tetragonal Ir6CrTi (space group P4/mmm) / r2SCAN meta-GGA (remark: doubtful) / cell volume per atom 14 Å³/atom
tetragonal ZnBa3P2O (space group P4/mmm) / r2SCAN meta-GGA / cell volume per atom 31 Å³/atom
orthorhombic RuCo3Eu2Si4 (space group C222), +3% [010] uniaxial strain / GGA-PBEsol / cell volume per atom 16 Å³/atom
Ag6ZnGa (space group P4/mmm) / DFT-LDA / cell volume per atom 16 Å³/atom
tetragonal Rh2YGeP (space group I4mm) / r2SCAN meta-GGA / cell volume per atom 16 Å³/atom
orthorhombic Li2Na2KRb3Te4 (space group Fmm2) / HSE06 hybrid DFT / cell volume per atom 35 Å³/atom
orthorhombic Ga2In3AsSb4 (space group Imm2) / r2SCAN meta-GGA / cell volume per atom 31 Å³/atom
CsCl-type lanthanum phosphide / SCAN / cell volume per atom 24 Å³/atom [measured: LaP (Fm-3m): volume 27.18 Å³/atom (diffraction)]
trigonal Al2Fe3Si (space group P-3m1), biaxial ε∥ = +1%, (0001) plane / GGA-PBEsol / cell volume per atom 11 Å³/atom
orthorhombic AlGaP2 (space group Pmm2) / r2SCAN meta-GGA / cell volume per atom 20 Å³/atom
Mn5Pt (space group P-62m) / r2SCAN meta-GGA / cell volume per atom 11 Å³/atom
33R-silicon carbide (space group R3m), pressurized to 4 GPa / r2SCAN meta-GGA / cell volume per atom 10 Å³/atom [measured: SiC (P3m1) at ambient pressure: volume 10.35 Å³/atom (diffraction)]
tetragonal Ni8W (space group I4/mmm) / MACE-MPA-0 (machine-learned potential) / cell volume per atom 11 Å³/atom
orthorhombic Ru2SrBaO6 (space group Imm2), +0.75% [001] uniaxial strain / r2SCAN meta-GGA / cell volume per atom 13 Å³/atom
zincblende SnGe / r2SCAN meta-GGA / cell volume per atom 29 Å³/atom
Ir3Cu7 (space group Cm) / SevenNet-l3i5 (machine-learned potential) / cell volume per atom 13 Å³/atom
Ba2ZnBi2 (space group Ibam) / HSE06 hybrid DFT / cell volume per atom 38 Å³/atom [measured: volume 36.96 Å³/atom (200 K, diffraction)]
monoclinic In4NP2As (space group C2) / PET-OMat-S (machine-learned potential) / cell volume per atom 24 Å³/atom
hexagonal GaCdNb4C2 (space group P-6m2) / r2SCAN meta-GGA / cell volume per atom 15 Å³/atom
monoclinic Al4GaB3As8 (space group Cm) / GGA-PBEsol / cell volume per atom 19 Å³/atom
rhombohedral Pb5Co2 (space group R-3m) / GGA-PBEsol / cell volume per atom 23 Å³/atom
tetragonal Ag2Tl2SeS (space group I-4m2) / r2SCAN meta-GGA / cell volume per atom 25 Å³/atom
BaSr2CaS4 (space group Cmmm), -2% biaxial strain in the (001) plane / HSE06 hybrid DFT / cell volume per atom 27 Å³/atom
rhombohedral GaIn6N7 (space group R3) / PET-OMat-S (machine-learned potential) / cell volume per atom 15 Å³/atom
Bi2Si3O9 (space group P63/m), -2.4% uniaxial strain along [1-100] / PET-OMAD-S (machine-learned potential) / cell volume per atom 14 Å³/atom
tetragonal Al5Co4Mo (space group P4/mmm) / OFR2 / cell volume per atom 12 Å³/atom
CrVO4-type PVO4, parallel spin configuration / PBEsol+U / cell volume per atom 11 Å³/atom [measured: PVO4 (Cmcm): volume 10.65 Å³/atom (diffraction)]
tetragonal Nb4C5 (space group I4/m) / r2SCAN meta-GGA / cell volume per atom 12 Å³/atom
monoclinic C14Cl8S2 (space group P2_1/c) / r2SCAN+D3(BJ) / cell volume per atom 17 Å³/atom
tetragonal PdUSb2 (space group P4/nmm) / DFT-LDA (remark: not the ground state) / cell volume per atom 21 Å³/atom
V3Re2Al (space group P4/mmm) / r2SCAN meta-GGA / cell volume per atom 14 Å³/atom
rhombohedral PtCo2Fe5 (space group R3m), biaxial ε∥ = +3%, (0001) plane / HSE06 hybrid DFT / cell volume per atom 13 Å³/atom